First-principles data

Task: estimate the ADP (force field) result for TaCu (Pm-3m) (starting from the P4/mmm structure) (remark: without LO-TO splitting).
Answer: highest phonon wavenumber at q = 0 (without LO–TO splitting) 220 1/cm

Q: What does MACE-MPA-0 (machine-learned potential) give for Ga4Al3N4Sb3 (Cm) (remark: doubtful: it relaxed to a cell whose proportions differ from the given one's by over 8%; without LO-TO splitting)?
A: The highest phonon wavenumber at q = 0 (without LO–TO splitting) is 511 1/cm.

Task: estimate the MACE-MPA-0 (machine-learned potential) result for BaPb2Sn3O9 (P4/mmm) (remark: without LO-TO splitting).
Answer: highest phonon wavenumber at q = 0 (without LO–TO splitting) 681 1/cm

Q: What does PET-OMat-S (machine-learned potential) give for Hg3S2Se (I-4m2) (remark: without LO-TO splitting)?
A: The highest phonon wavenumber at q = 0 (without LO–TO splitting) is 237 1/cm.

Q: What does LDA give for fluorite-type barium dichloride (uniaxially strained by +0.5% along [001]) (remark: without LO-TO splitting)?
A: The highest phonon wavenumber at q = 0 (without LO–TO splitting) is 175 1/cm.

Task: estimate the PET-OMat-S (machine-learned potential) result for LaZn (Pm-3m) (in the YZn lattice) (remark: without LO-TO splitting).
Answer: highest phonon wavenumber at q = 0 (without LO–TO splitting) 149 1/cm

Task: estimate the MACE-MPA-0 (machine-learned potential) result for Ca2ZrSnO6 (Pmm2) (remark: without LO-TO splitting).
Answer: highest phonon wavenumber at q = 0 (without LO–TO splitting) 735 1/cm

Task: estimate the PBE result for Y2PdInGe4 (P4/mmm) (remark: without LO-TO splitting).
Answer: highest phonon wavenumber at q = 0 (without LO–TO splitting) 206 1/cm

Q: What does PBEsol give for CdZn3S4 (P3m1) (remark: without LO-TO splitting)?
A: The highest phonon wavenumber at q = 0 (without LO–TO splitting) is 341 1/cm.

Task: estimate the LDA result for HgTe (F-43m) (remark: without LO-TO splitting).
Answer: highest phonon wavenumber at q = 0 (without LO–TO splitting) 118 1/cm
In experiments on HgTe (zinc blende, F-43m), the highest zone-centre phonon is 116 cm⁻¹ (film, 1.5 K, resonant Raman scattering).

Task: estimate the r2SCAN+D3(BJ) result for trigonal Te (P3121) (-2.4% biaxial strain in the (0001) plane, other dimensions held) (remark: without LO-TO splitting).
Answer: highest phonon wavenumber at q = 0 (without LO–TO splitting) 136 1/cm
When unstrained Te (trigonal, P3121) is measured, the highest zone-centre phonon is 140 cm⁻¹ (300 K, Raman scattering).

Task: estimate the PBE result for YSc2N3 (C2/m) (+1.5% biaxial strain in the (001) plane) (remark: without LO-TO splitting).
Answer: highest phonon wavenumber at q = 0 (without LO–TO splitting) 583 1/cm

Q: What does PBEsol give for PbTi2SnO6 (P4/mmm) (remark: without LO-TO splitting)?
A: The highest phonon wavenumber at q = 0 (without LO–TO splitting) is 710 1/cm.

Q: What does PBEsol give for rhombohedral lanthanum gallium oxide (R-3c) (ε_biax = +1.5% in the (0001) plane) (remark: without LO-TO splitting)?
A: The highest phonon wavenumber at q = 0 (without LO–TO splitting) is 665 1/cm.

Q: What does PET-MAD-S 1.6 (machine-learned potential) give for K2Mg2PSb (P3m1) (remark: without LO-TO splitting)?
A: The highest phonon wavenumber at q = 0 (without LO–TO splitting) is 315 1/cm.

Task: estimate the LDA result for platinum disulphide (P-3m1) (remark: without LO-TO splitting).
Answer: highest phonon wavenumber at q = 0 (without LO–TO splitting) 339 1/cm
As measured, PtS2 (P-3m1) has a highest zone-centre phonon of 343 cm⁻¹ (film, Raman).